1. PtCu4Ga [P-3m1], (10-10) surface, 3.6 Å film: GGA-PBEsol surface energy 1.64 J/m²
2. (110)-oriented TiIrZnGa surface [F4̄3m, No. 216], 6.5 Å thick layer: GGA-PBEsol work function 4.45 eV
3. CrRu3 [Pmmn], (100) surface, 8.4 Å film: r2SCAN+rVV10 density of states within about 0.2 eV of the Fermi level 1.038 states/eV per atom
4. MgAlB4 [P6/mmm]: r²SCAN lattice constant a 3.029 Å, lattice constant c 6.703 Å, density 2.947 g/cm³, mean distance to the nearest neighbour 1.974 Å, shortest distance between two atoms 1.749 Å [experimental value: a = 3.047, c = 6.724 Å (298 K, synchrotron X-ray powder diffraction)]
5. (100)-oriented Li₂HgSiSe₄ surface [I4̄2m, No. 121], 5.7 Å thick layer: HSE ionization potential 5.88 eV
6. (110)-oriented YAgCuIn surface [F4̄3m, No. 216], 9.5 Å thick layer: HSE work function 3.73 eV
7. Nb₂Ir₂In [P4/mbm, No. 127], point defect Ge_In, 1 out of 6: r2SCAN+D3(BJ) density of states within about 0.4 eV of the Fermi level 0.481 states/eV per atom
8. hexagonal Gd2O3 [P-3m1], (0001) surface, 11.7 Å film: GGA-PBEsol largest spin moment on one atom 6.777 μB
9. SrCa2TeO6 [R-3], F substituting for O, 1 in 18: rMS-RPBEl net spin moment of the cell 1 μB, largest spin moment on one atom 0.221 μB
10. (100)-oriented MgRh₂Zn₂ surface [P4/mbm, No. 127], 10.3 Å thick layer: DFT-LDA calculated band gap 0.00 eV
11. (110)-oriented W₃Mo₂Ge₂Si₈ surface [C2/m, No. 12], 7.8 Å thick layer: PET-OMAD-S (machine-learned potential) surface energy 2.52 J/m²
12. ilmenite nickel titanium trioxide, point defect Mn_Ti, x_Mn = 12.5%: r²SCAN (remark: not the ground state) calculated widest gap near the Fermi level 1.943 eV, calculated gap between filled and empty levels 1.943 eV
13. Ti2FeIr [Fm-3m], (110) surface, 4.3 Å film: GGA-PBEsol work function 4.33 eV
14. AgIn₆Au₅Sn₃ [P1, No. 1]: MS-PBEl density of states within about 0.4 eV of the Fermi level 0.342 states/eV per atom
15. Pt3Ni, (100) film, about 8 Å thick: HSE density of states within about 0.2 eV of the Fermi level 0.447 states/eV per atom, spin polarisation near the Fermi level -31.18 %, largest spin moment on one atom 1.474 μB
16. Y₂ScAs₂ [P4/mbm, No. 127], point defect Asᵢ⁰, 30-site supercell: HLE17 density of states within about 0.4 eV of the Fermi level 0.700 states/eV per atom